Q: What does PET-OMAD-S (machine-learned potential) give for rhombohedral SnSi6C2Ge5 (R3m) (under 4.5 GPa)?
A: The volume is 17.9 Å3/atom.

Task: estimate the PET-OMat-S (machine-learned potential) result for tetragonal PbGe3 (P-4m2) (at the lattice parameters of SnGe3).
Answer: lowest optical-branch frequency at the BZ center (negative for an imaginary mode) 31.21 cm^-1

Task: estimate the HSE12s result for tetragonal CoNi5Si3 (I-4m2) (at the lattice parameters of CoPt5Si3).
Answer: density of states N(E) averaged over approximately EF ± 0.2 eV 0.249 states/eV per atom

Q: What does LAK give for tetragonal CaPd2SiP (I4mm)?
A: The density of states N(E) averaged over approximately EF ± 0.2 eV is 0.406 states/eV per atom.

Q: What does HSE give for tetragonal Sc2TiIn (P4/mmm) (at the lattice parameters of Sc2ZrIn)?
A: The computed bandgap is 0.00 eV.

Task: estimate the r²SCAN result for tetragonal Ba3Al2O6 (I4/mmm).
Answer: lattice parameter along the a axis 3.862 Å, cell parameter along the c axis 21.78 Å, mass per unit volume 5.743 g/cm³ and avg. NN distance rNN 2.112 Å

Task: estimate the EAM (force field) result for monoclinic Ag4PtCu3 (C2/m).
Answer: volume 14.9 Å3/atom

Task: estimate the HSE06+D3 result for cubic selenium(VI) fluoride (Im-3m) (under 6 GPa).
Answer: computed bandgap 7.00 eV

Task: estimate the HSE result for CsKVF2Br4 (I-4m2) (on the lattice of CsRbVF2Br4).
Answer: maximum spin magnetic moment on a single atom 1.006 μ_B

Q: What does GGA-PBEsol give for tetragonal MgZnO2 (I-42d) (+1.5% equibiaxial strain in (001), other strain components zero)?
A: The directionally averaged hole effective mass (harmonic mean) is 0.905 mₑ, the strain-induced change in total energy is 4.109 meV per atom and the average in-plane stress (tensile positive) is 3.884 GPa.

Task: estimate the LDA result for SnSe (P63/mmc).
Answer: formation energy per atom -0.36 eV per atom
When SnSe (Pnma) is measured, the formation enthalpy is -21.7 kcal/mol (298 K, hot-zone calorimetry).

Q: What does LDA give for rhombohedral In4Te2SeS (R3m)?
A: The formation energy per atom is -0.41 eV per atom.

Task: estimate the OFR2 result for 1T-NbS2 (P-3m1) (-2.4% uniaxial strain along [1-100]).
Answer: density of states N(E) averaged over approximately EF ± 0.2 eV 0.571 states/eV per atom and average Fermi velocity 4.617 10⁵ m/s

Q: What does r²SCAN give for TaSn2 (Fddd)?
A: The volume is 22.4 Å3/atom.
In the lab, it shows a volume of 22.04 Å³/atom (diffraction).

Task: estimate the r²SCAN result for hexagonal ScFeSb (P6_3mc) ((11-20)-layered antiferromagnetic order).
Answer: magnetic moment 0.00 Bohr magnetons per atom

Task: estimate the HSE result for Cs2AlH5 (P4/mmm).
Answer: computed direct band gap 3.671 eV and directionally averaged hole effective mass (harmonic mean) 1.007 mₑ